Computed values

Q: What does GFN1-xTB (tight binding) give for Mo6InS8 Chevrel phase ((0001) plane strained biaxially by -2.25%)?
A: The average volume per atom is 17.4 A^3/atom.

Task: estimate the GGA-PBEsol result for monoclinic La3YO6 (space group Cm) ((001) plane strained biaxially by +2%).
Answer: average volume per atom 15.7 A^3/atom

Q: What does GGA-PBE give for orthorhombic ordered In0.5Al0.5As0.25Sb0.75 (space group Pmm2) ((100) plane strained biaxially by +1.6%)?
A: The average volume per atom is 32.4 A^3/atom.

Task: estimate the PET-MAD-S 1.6 (machine-learned potential) result for orthorhombic In4Ga2As3Sb3 (space group Amm2) (under 6 GPa pressure).
Answer: average volume per atom 22.5 A^3/atom

Task: estimate the MACE-MPA-0 (machine-learned potential) result for orthorhombic CsInOS (space group Pmm2).
Answer: average volume per atom 28.2 A^3/atom

Q: What does GGA-PBE give for orthorhombic AlB2As3 (space group Cmc2_1) (under 16 GPa pressure)?
A: The average volume per atom is 14.8 A^3/atom.

Task: estimate the GGA-PBE result for tetragonal LaMn4Sn2 (space group I4/mcm).
Answer: average volume per atom 18.3 A^3/atom

Task: estimate the LAK result for rhombohedral KLaSTe (space group R3m).
Answer: average volume per atom 34.6 A^3/atom

Q: What does PET-OMat-S (machine-learned potential) give for rhombohedral Fe6CuSn4 (space group R-3m)?
A: The average volume per atom is 15.8 A^3/atom.

Experiment gives CoGa (Pm-3m) a volume of 11.98 Å³/atom (diffraction).
Task: estimate the LDA result for B2 CoGa.
Answer: average volume per atom 11.1 A^3/atom

Q: What does PBE+U give for Tl2Ni2O3F2 (space group C2/m)?
A: The average volume per atom is 14.7 A^3/atom.

Task: estimate the GGA-PBE result for tetragonal ordered Sc0.5In0.5N (space group P4/mmm).
Answer: average volume per atom 12.3 A^3/atom

Task: estimate the GGA-PBE result for tetragonal RuNiAl2 (space group P4/mmm) (-0.8% [001] uniaxial strain).
Answer: average volume per atom 12.9 A^3/atom

Q: What does LDA give for orthorhombic MgGeV2O8 (space group Amm2)?
A: The average volume per atom is 10.8 A^3/atom.

Task: estimate the SevenNet-l3i5 (machine-learned potential) result for hexagonal ordered PdNiGe0.5Si0.5 (space group P-6).
Answer: average volume per atom 13.3 A^3/atom

Task: estimate the GGA-PBEsol result for tetragonal Ag3Co3Sn2 (space group P4mm).
Answer: average volume per atom 15.4 A^3/atom